Calculated properties

According to HSE06, TiU$_2$Rb$_3$Te$_6$ in C2/m, no. 12 has a computed energy band gap of 0.72 eV.
According to G0W0@r2SCAN, plus r2SCAN's shift by spin-orbit coupling, Cu$_2$PbO$_2$ in C2/c, no. 15 (structure from r2SCAN relaxation) has a computed energy band gap of 1.43 eV. When it is measured, the band gap is 1.7 eV (powder, optical measurement).
According to GW (G0W0@r2SCAN), KTb2CuS4 in Cmcm (remark: 4f levels left out) has a computed energy band gap of 2.29 eV.
At the GW (G0W0@r2SCAN) level, RhBiSe in P2$_1$3, no. 198 shows a computed energy band gap of 0.60 eV.
According to G0W0@r2SCAN, plus r2SCAN's shift by spin-orbit coupling, KV$_2$O$_{13}$I$_3$ in Ima2, no. 46 (structure from r2SCAN relaxation) has a computed energy band gap of 3.09 eV.
According to GW (G0W0@r2SCAN), CuBi$_2$KS$_4$ in Cmc2$_1$, no. 36 has a computed energy band gap of 1.50 eV.
According to GW (G0W0@r2SCAN), magnesium metavanadate in C2/c, no. 15 has a computed energy band gap of 4.99 eV.
At the GW (G0W0@r2SCAN) level, HgCu$_2$SiTe$_2$S$_2$ in C2, no. 5 shows a computed energy band gap of 0.96 eV.
According to HSE06, Sr2CaBiO6 in C2/m has a computed energy band gap of 0.17 eV.
According to HSE06, yttrium monochloride in R$\bar{3}$m, no. 166 has a computed energy band gap of 0.84 eV.
According to HSE06, La$_2$Ca$_2$N$_3$ in C2/m, no. 12 has a computed energy band gap of 0.65 eV.
At the HSE06 level, CaAg2F6 in P-1 shows a computed energy band gap of 2.85 eV.
According to HSE06, KV$_2$P$_4$O$_{14}$ in P$\bar{1}$, no. 2 has a computed energy band gap of 0.39 eV.
According to GW (G0W0@r2SCAN), ScCu$_2$YTe$_4$ in P2/m, no. 10 has a computed energy band gap of 0.95 eV.
According to G0W0@HSE06, lanthanum copper oxysulfide in P4/nmm, no. 129 (structure from r2SCAN relaxation) has a computed energy band gap of 3.46 eV. When it is measured, the band gap is 3.14 eV (tetragonal layered LaCuOS-type, powder, optical absorption edge).
According to GW (G0W0@HSE06), cubic ruthenium ditelluride has a computed energy band gap of 0.71 eV. As measured, it has a band gap of 0.39 eV (single crystal, optical absorption).